| crystal | symmetry | system | theory | remark | result | expt. |
|---|---|---|---|---|---|---|
| Y2SbSe | R-3m | - | LDA | - | density of states within about 0.2 eV of the Fermi energy 0.369 states/eV per atom; mean Fermi velocity ⟨v_F⟩ 6.585 10⁵ m/s; Voigt–Reuss–Hill shear modulus 46.78 GPa; E_VRH 117.5 GPa; C11 137.8 GPa; C12 39.34 GPa | - |
| AlIn2B2As5 | Cm | - | GGA-PBEsol | - | average volume per atom 20.4 A^3/atom | - |
| CsKSe | F4̄3m, no. 216 | - | r²SCANh | - | calculated band gap E_g 2.70 eV | - |
| Cd₂Zn₂SeS₃ | C2, no. 5 | - | r²SCAN | without LO-TO splitting | highest phonon wavenumber at q = 0 (without LO–TO splitting) 308 1/cm | - |
| Ba₃Lu₄O₉ | R3, no. 146 | under biaxial strain of +2.4% in the (101̄0) plane | MACE-MPA-0 (machine-learned potential) | - | average volume per atom 16.9 A^3/atom | unstrained Ba3Lu4O9 (R3): volume 16.24 Å³/atom (diffraction) |
| HfIrGe₂ | P4/nmm, no. 129 | - | PET-OMat-S (machine-learned potential) | - | C44 62.49 GPa; isotropic Poisson ratio (VRH) 0.285; longitudinal acoustic velocity (polycrystalline average) 4.189 km s⁻¹; shear sound speed (polycrystalline) 2.299 km s⁻¹; elastic Debye temperature θ_D 295.2 K | - |
| 4H-ZnS | - | +2.4% strain applied along the [112̄0] axis | GGA-PBEsol | - | calculated band gap E_g 2.03 eV | unstrained ZnS (4H, P63mc): band gap 3.85 eV |
| InGaAl₃Sb₅ | Imm2, no. 44 | - | r²SCAN | - | incompressibility 53 GPa | - |
| CoRh₂Ni | I4̄m2, no. 119 | - | GGA-PBEsol | without LO-TO splitting | highest phonon wavenumber at q = 0 (without LO–TO splitting) 256 1/cm | - |
| LaYAgZn | F4̄3m, no. 216 | - | AM05 | - | density of states within about 0.2 eV of the Fermi energy 1.076 states/eV per atom; mean Fermi velocity ⟨v_F⟩ 2.990 10⁵ m/s | - |
| B₂AsP | P4̄m2, no. 115 | - | r²SCAN | - | incompressibility 156 GPa | - |
| α-SnS | - | +2.4% biaxial (010) strain at constant perpendicular cell length | GGA-PBEsol | doubtful: it relaxed to a cell whose proportions differ from the given one's by over 8% | strain energy 5.961 meV atom⁻¹; ⟨σ_∥⟩ (tension positive) 1.542 GPa | - |
| Sc₂Hf₂O₇ | C2/m, no. 12 | - | MACE-MPA-0 (machine-learned potential) | - | softest optical mode frequency at q = 0 (negative if unstable) 57.29 1/cm | - |
| Ga₄SiGeS₂ | I4̄, no. 82 | - | MACE-MPA-0 (machine-learned potential) | - | enthalpy of formation -0.27 eV per atom | - |
| MgCd₂HgTe₄ | P4̄2m, no. 111 | 4 GPa | HISS | - | average volume per atom 31.8 A^3/atom | - |
| RbKCu₂Se₂ | P3̄m1, no. 164 | - | r²SCAN | - | enthalpy of formation -0.80 eV per atom | - |
| Mg4SSeTe2 | R3m | - | GGA-PBEsol | - | effective mass of electrons 0.20 m_0 | - |
| TiPdRhGa | I4̄m2, no. 119 | - | GGA-PBEsol | doubtful | basal-plane resistivity due to electron-phonon scattering at room temperature 73.07 μΩ-cm; phonon resistivity ρ_ph parallel to c at room temperature 21.21 μΩ-cm; electron-phonon coupling strength λ 0.138; mean free path l_e of conduction electrons at room temperature 10.37 nm | - |
| Ti2AlN | R3m | - | rSCAN | - | average volume per atom 13.1 A^3/atom | - |
| Rb₂HfBr₆ | Fm3̄m, no. 225 | - | HSE | - | average volume per atom 35.9 A^3/atom | - |
| K2Ag2ThS4 | C2/m | +0.8% uniaxial strain along [100] | GGA-PBEsol | - | softest optical mode frequency at q = 0 (negative if unstable) 61.62 1/cm | - |
| CuTlTe₂ | I4̄2d, no. 122 | - | GGA-PBEsol | - | enthalpy of formation -0.07 eV per atom | CuTlTe2 (phase not stated): formation enthalpy -72.6 kJ/mol (298 K, EMF) |
| PtZnSi₄N₄ | P4₂/mcm, no. 132 | - | PET-MAD-S 1.6 (machine-learned potential) | - | average volume per atom 28.7 A^3/atom | - |
| Ta₄VN₅ | P6̄m2, no. 187 | - | GGA-PBEsol | - | average volume per atom 10.2 A^3/atom | - |
| Cs4SSe | R-3m | - | GGA-PBEsol | without LO-TO splitting | highest phonon wavenumber at q = 0 (without LO–TO splitting) 150 1/cm | - |
| Pb₃SeTe₂ | Immm, no. 71 | under biaxial strain of +1% in the (001) plane | GGA-PBEsol | - | strain energy 1.760 meV atom⁻¹; ⟨σ_∥⟩ (tension positive) 0.874 GPa | - |
| NbW₃ | Immm, no. 71 | 2 GPa | r²SCAN | - | average volume per atom 16.2 A^3/atom | - |
| VTe₂ | P3̄m1, no. 164 | - | r²SCAN+D3(BJ) | doubtful: the cells may be in different spin or electronic states, so their differences needn't come from the stated change | softest optical mode frequency at q = 0 (negative if unstable) 77.64 1/cm | - |
| Ag2Cd2In2TeSe5 | P1 | - | HISS+SOC | - | effective mass of electrons 0.12 m_0 | - |
| PtAu₄ | I4/m, no. 87 | under biaxial strain of +0.75% in the (100) plane | HSE | - | average volume per atom 17.1 A^3/atom | - |
| InAl₆N₇ | R3m, no. 160 | ε = +1% along [0001], all other strain components zero | HSE | - | calculated band gap E_g 2.42 eV | - |
| BaNaAuF₆ | C2, no. 5 | - | r²SCAN | - | average volume per atom 17.1 A^3/atom | - |